DFT results

r2SCANh gives A15 Ti3Au an average volume per atom of 16 Å^3/atom. When Ti3Au (Pm-3n) is measured, the volume is 16.54 Å³/atom (diffraction). revPBE+D3 predicts that antimony selenoiodide (SbSeI) (Pnma, no. 62) has an average volume per atom of 30 Å^3/atom. Experimentally, it has a volume of 31.15 Å³/atom (diffraction). vdW-DF2 predicts that Na3WO4Cl (P4/nmm, no. 129) has an average volume per atom of 17 Å^3/atom. When it is measured, the volume is 16.83 Å³/atom (293 K, diffraction). PET-MAD (a learned potential that was trained on r2SCAN), at its own relaxed structure and not DFT's predicts that CrB-type scandium monosilicide has an average volume per atom of 18 Å^3/atom. B3LYP predicts that Pb2NbO2(SeO3)2Cl (P21, no. 4) (remark: it relaxed far from the starting structure) has an average volume per atom of 18 Å^3/atom. Experimentally, it has a volume of 16.40 Å³/atom (293 K, diffraction). DFT (PBE) predicts that Ni2Mo3O8 (P63mc, no. 186) has an average volume per atom of 11 Å^3/atom. optB86b-vdW predicts that CsPbI2Br (Pnma, no. 62) has an average volume per atom of 44 Å^3/atom. Experimentally, CsPbI2Br (P21/m) has a volume of 48.16 Å³/atom (295 K, diffraction). rev-vdW-DF2 gives orthorhombic CaCl2 (Pnnm) an average volume per atom of 27 Å^3/atom. When CaCl2 (Pnnm) is measured, the volume is 28.09 Å³/atom (diffraction). BLYP predicts that cubic Laves phase GdRh2 has an average volume per atom of 19 Å^3/atom. r2SCAN0 gives zinc-blende GaP (F-43m) an average volume per atom of 20 Å^3/atom. Experiment gives GaP (F-43m) a volume of 20.24 Å³/atom (diffraction). r2SCAN, at 300 K with vibrations predicts that B1 lithium fluoride has an average volume per atom of 8 Å^3/atom. Measurements on it find a volume of 8.17 Å³/atom (diffraction). r2SCAN+D4 predicts that LaV2Al20 (Fd-3m, no. 227) has an average volume per atom of 16 Å^3/atom. When LaV2Al20 (Fd-3m) is measured, the volume is 16.99 Å³/atom (diffraction). HSE06+D3 predicts that elpasolite cesium sodium iron chloride has an average volume per atom of 27 Å^3/atom. When Cs2NaFeCl6 (Fm-3m) is measured, the volume is 27.64 Å³/atom (300 K, diffraction). MACE-MPA-0 (a learned potential that was trained on PBE), at its own relaxed structure and not DFT's predicts that L12 YPd3 (Pm-3m) has an average volume per atom of 18 Å^3/atom. In experiments on YPd3 (Pm-3m), the volume is 16.74 Å³/atom (diffraction). DFT (PBEsol) gives ordered Ba0.9Sr0.1TiO3 (P4, no. 75) an average volume per atom of 13 Å^3/atom. optB88-vdW gives fluorite-type strontium chloride (Fm-3m, no. 225) an average volume per atom of 28 Å^3/atom. Experimentally, SrCl2 (Fm-3m) has a volume of 28.23 Å³/atom (diffraction).